{"formula": "indium gallium selenide (In₃GaSe₄)", "sg": "Cm", "case": "two-dimensional (2D) nanosheet, 1L", "xc": "HSE06@PBE", "remark": "doubtful", "CBM depth below vacuum [eV]": 4.16}
{"formula": "intermetallic NaCd", "sg": "Pmmn", "case": "(010) surface plane, 13.1 Å thick film", "xc": "PBEsol", "calculated bandgap energy [eV]": 0.00}
{"formula": "InSb₃Te₆", "sg": "Cm", "case": "two-dimensional (2D) nanosheet, 1L", "xc": "r2SCAN+D3(BJ)", "remark": "doubtful", "CBM depth below vacuum [eV]": 4.80}
{"formula": "mercury zinc selenide (HgZnSe₂)", "sg": "R3m", "case": "(112̄0) surface plane, 4.2 Å thick film", "xc": "PBE", "CBM depth below vacuum [eV]": 4.02}
{"formula": "alpha-quartz SiO2", "sg": "P3221", "case": "(0001) surface, 16.3 Å film", "xc": "r2SCAN", "calculated Eg^dir [eV]": 4.614, "measured": "bulk SiO2 (P42/mnm): optical gap = 8.75 eV (single crystal, 290 K, optical absorption threshold)"}
{"formula": "potassium iron sulfide (KFe₂S₃)", "sg": "Cmcm", "xc": "LDA", "remark": "doubtful", "calculated bandgap energy [eV]": 0.00}
{"formula": "CaGa₂GeTe", "sg": "P6₃mc", "case": "Oᵢ⁰, cell size N_atoms = 30", "xc": "PBE", "mean density of states in a window of roughly ±0.4 eV centred on EF [states/eV per atom]": 0.100}
{"formula": "stannite Cu₂ZnSnSe₄", "case": "S_{Se}, site fraction 1/16", "xc": "MACE-MPA-0 (machine-learned potential)", "energy of substitution [eV]": -0.10}
{"formula": "La2AgCuSi2", "sg": "P-6m2", "case": "(11-20) surface, 6.4 Å film", "xc": "PBEsol", "specific surface energy [J/m^2]": 1.36}
{"formula": "strontium magnesium copper antimonide (SrMgCuSb₂)", "sg": "P3m1", "xc": "PBEsol", "mean density of states in a window of roughly ±0.2 eV centred on EF [states/eV per atom]": 0.446}
{"formula": "monoclinic Co₃Se₄", "case": "(001) surface plane, 10.6 Å thick film", "xc": "LDA", "mean density of states in a window of roughly ±0.2 eV centred on EF [states/eV per atom]": 0.929, "largest local magnetic moment (spin contribution) [Bohr magnetons]": 0.000}
{"formula": "zinc blende AlP", "sg": "F4̄3m", "case": "(110) surface plane, 13.6 Å thick film", "xc": "HSE06@PBE", "calculated bandgap energy [eV]": 1.80, "measured": "bulk AlP (zincblende, F-43m): band gap = 2.45 eV (298 K, indirect)"}
{"formula": "HfSiSe", "sg": "P4/nmm", "case": "Va_{Si}⁰, 24-atom simulation cell, with respect to the elemental phases", "xc": "PBEsol", "remark": "doubtful: it includes the strain energy of another functional's geometry", "formation energy E_f [eV]": 2.61}
{"formula": "wurtzite CuH", "case": "(101̄0) surface plane, 4.9 Å thick film", "xc": "PBE+D3", "IP [eV]": 4.14}
{"formula": "hafnium zirconium nitride (Hf₅ZrN₆)", "sg": "P2/m", "xc": "PBEsol", "unit-cell parameter a [Å]": 5.513, "length of lattice vector b [Å]": 3.181, "c [Å]": 7.801}
{"formula": "tetragonal WSi₂", "sg": "I4/mmm", "case": "(110) surface plane, 11.3 Å thick film", "xc": "PBEsol", "specific surface energy [J/m^2]": 2.55}
{"formula": "Ge₄SOSeTe", "sg": "Pm", "xc": "r2SCAN+rVV10", "remark": "doubtful: the cell and its end members may not have kept one structure", "mixing enthalpy with respect to Pm Ge₄S₂SeTe and Pm Ge₄O₂SeTe [meV atom⁻¹]": 27.71}
{"formula": "intermetallic CuIn₄", "sg": "Ccce", "case": "(110) surface plane, 5.4 Å thick film", "xc": "r2SCAN", "mean density of states in a window of roughly ±0.2 eV centred on EF [states/eV per atom]": 0.488}
{"formula": "intermetallic Co₃Au", "sg": "Pm3̄m", "xc": "PBEsol", "mean density of states in a window of roughly ±0.2 eV centred on EF [states/eV per atom]": 1.060, "average Fermi velocity [10⁵ m/s]": 3.450, "spin polarization near the Fermi level [%]": -74.49, "largest local magnetic moment (spin contribution) [Bohr magnetons]": 1.683}
{"formula": "Al₂In₂AsSb₃", "sg": "Amm2", "xc": "PET-OMAD-S (machine-learned potential)", "polycrystalline longitudinal sound velocity [km/s]": 4.051, "transverse sound velocity vt of the polycrystalline aggregate [km/s]": 2.187, "elastic Debye temperature θD [K]": 233.7}
{"formula": "InGaSeTe", "sg": "R3m", "xc": "PET-OMAD-S+D3(BJ) (machine-learned potential)", "remark": "without LO-TO splitting", "highest phonon wavenumber at q = 0 (without LO–TO splitting) [cm^-1]": 257}
{"formula": "yttrium tantalum niobium oxide (Y₂TaNbO₈)", "sg": "C2", "case": "Br_{O} (site 1 of 4), site fraction 1/16", "xc": "r2SCAN", "unit-cell parameter a [Å]": 7.291, "length of lattice vector b [Å]": 11.25, "c [Å]": 5.261, "average distance from the dopant site to its nearest neighbor [Å]": 2.564, "volume change per atom [%]": 8.028}
{"formula": "Hf2Pt2Se3STe4", "case": "sheet", "xc": "HSEsol", "remark": "doubtful: the cells may differ in a second way, such as a distortion that only some of them made, so their differences needn't come from the stated change", "IP [eV]": 4.87}
{"formula": "SnSiO4", "sg": "Pc", "xc": "PBEsol", "calculated Eg^dir [eV]": 3.283}